First-principles data

MVS predicts that stannite Cu2HgSnSe4 ((001) in-plane biaxial strain of +2%) has a strong optical absorption onset E_onset at 10 μm⁻¹ of 1.548 eV, a spectral reflectance at 589 nm of 25.30 %, a n at 589 nm of 2.687, a 589 nm extinction coefficient of 0.891, a n at 193 nm of 2.043 and a 193 nm extinction coefficient of 1.493.
PBEsol gives ZrIrAl (P-62m) a ΔH_f of -0.91 eV atom⁻¹.
rev-vdW-DF2 predicts that 1T-MoS2 (pressure: 4 GPa) has a N(E) within ~0.2 eV of E_F of 0.427 states/eV per atom and a mean magnitude of the group velocity on the Fermi surface of 4.008 10⁵ m/s.
rev-vdW-DF2 predicts that PdO2F5 (P1) (pressure: 1.5 GPa) has a spectral reflectance at 589 nm of 30.49 %, a n at 193 nm of 0.198 and a 193 nm extinction coefficient of 0.876.
G0W0+BSE predicts that Pb2SnTiO6 (P4/mmm) has a spectral reflectance at 589 nm of 19.33 % and a n at 589 nm of 2.570.
MACE-MPA-0 (machine-learned potential) gives Pd4Zn3Al (I4/mmm) (remark: doubtful: it relaxed to a cell whose proportions differ from the given one's by over 8%) a bulk modulus K of 132 GPa.
PBEsol+D3(BJ) predicts that Mg2Y6N (Fm-3m) ((001) in-plane biaxial strain of -2.4%) has a computed bandgap energy of 0.00 eV.
rMGGAC predicts that PO2 (P21/c) has a directional harmonic mean hole mass ⟨1/m_h*⟩⁻¹ of 1.878 m0.
r²SCAN+D3(BJ) predicts that Sb2S2Se (R-3m) has a V/N of 25.1 Å³ per atom.
HSE06 predicts that Co2WSi3 (P-4m2) ((001) in-plane biaxial strain of +0.8%) has an a-axis lattice constant of 3.863 Å, a length of lattice vector c of 5.361 Å, a ρ of 8.012 g cm⁻³, a mean nearest-neighbour (NN) spacing of 2.348 Å, a shortest Si–X distance (X in the first shell) of 2.342 Å and a longest Si–neighbour distance in the first coordination sphere of 2.359 Å.
PBEsol gives Lu2Mn2O3Se2 (I4/mmm) (at the lattice parameters of Lu2Fe2O3Se2) a N(E) within ~0.2 eV of E_F of 0.249 states/eV per atom, a spin polarization near the Fermi level of -8.23 % and a largest on-site spin moment of 2.918 μ_B.
TM gives ReMo3SSe7 (Pm) a computed bandgap energy of 0.00 eV.
SCAN predicts that Ta2Mn3Co (R-3m) (remark: doubtful: it includes the strain energy of another functional's geometry) has a ΔH_f of -0.05 eV atom⁻¹.
AM05 predicts that Ir5Co (Amm2) (↑↑↓↓) (remark: doubtful) has a relative energy vs. the run started with all spins parallel of 5.387 meV per Co atom.
HSE06 predicts that FeCoNi6 (Cmcm) has a computed bandgap energy of 0.00 eV.
PBEsol predicts that CoPt2Pd5 (I4/mmm) (AFM, alternating (101) planes) has a net magnetic moment μ of 0.00 μB/atom.
r2SCAN predicts that SiGe5O12 (Cm) (pressure: 3 GPa) has an a-axis lattice constant of 11.89 Å, a unit-cell edge length b of 9.303 Å, a length of lattice vector c of 4.694 Å, a ρ of 4.053 g cm⁻³, a mean nearest-neighbour (NN) spacing of 1.692 Å and a shortest O–X distance (X in the first shell) of 1.599 Å.
PBEsol predicts that ErLuNi2Ga4 (Amm2) has a ρ of 9.421 g cm⁻³, a mean nearest-neighbour (NN) spacing of 2.539 Å, an a-axis lattice constant of 6.586 Å, a unit-cell edge length b of 4.046 Å, a length of lattice vector c of 9.770 Å and a mean Er-site bond distance (CN = 13) of 3.020 Å.
HSE06 predicts that La2Au6Al (P-3m1) has a ΔH_f of -0.69 eV atom⁻¹.
r²SCAN+rVV10 predicts that PdNb2Te6 (C2/m) (-4.5% axial strain along [010] at fixed cross-section) has a computed bandgap energy of 0.00 eV.
PET-OMat-S (machine-learned potential) gives Ti7Ni (Im-3m) a v_L (polycrystal) of 4.806 km s⁻¹, a transverse wave speed c_T in a polycrystalline solid of 1.235 km s⁻¹ and an elastic Debye temperature θ_D of 166.2 K.
rev-vdW-DF2 predicts that HfZr3STe7 (P3m1) (+1.6% biaxial strain in the (0001) plane) has a V/N of 29.5 Å³ per atom.
r2SCAN predicts that TiCoSi (P-62m) has an a-axis lattice constant of 5.974 Å, a length of lattice vector c of 3.704 Å, a ρ of 5.869 g cm⁻³, a mean nearest-neighbour (NN) spacing of 2.399 Å, a shortest Co–X distance (X in the first shell) of 2.312 Å and a longest Co–neighbour distance in the first coordination sphere of 2.922 Å.
mBJ gives rock-salt SnTe (under uniaxial strain of +0.5% in the [111] direction) a median optical excitation energy of 1.571 eV.
PET-MAD-S 1.6 (machine-learned potential) gives Pd5AuP (P4/mmm) (remark: without LO-TO splitting) a highest optical phonon frequency at Γ of 306 cm^-1.
PBEsol predicts that La2Y3LuO9 (P3m1) (under uniaxial strain of -2.4% in the [0001] direction) has a V/N of 13.9 Å³ per atom.
HSE06 predicts that V2MoO6 (P-31m) ((0001) in-plane biaxial strain of +2.4%) has a net magnetic moment μ of 0.44 μB/atom.
PBEsol gives A15 Ta3Au ((111) in-plane biaxial strain of -3%) a V/N of 17.0 Å³ per atom. In the lab, unstrained Ta3Au (Pm-3n) shows a volume of 17.78 Å³/atom (diffraction).
r2SCAN gives Hf3Zr3NiSb2 (P-62m) a V/N of 20.9 Å³ per atom.
PBE gives V8MnAu2Al (Pmmm) a net magnetic moment μ of 0.36 μB/atom.
WC gives Mg2ScNbO6 (Fm-3m) (remark: doubtful: it includes the strain energy of another functional's geometry) a ΔH_f of -2.55 eV atom⁻¹.
PET-OMat-S (machine-learned potential) predicts that CrVZrN3 (P3m1) has a Hill shear modulus of 119.6 GPa, a VRH-averaged elastic modulus E of 304.9 GPa, an elastic constant C11 of 384.3 GPa, an elastic constant C12 of 119.7 GPa, an elastic constant C13 of 172.9 GPa and an elastic constant C33 of 325.5 GPa.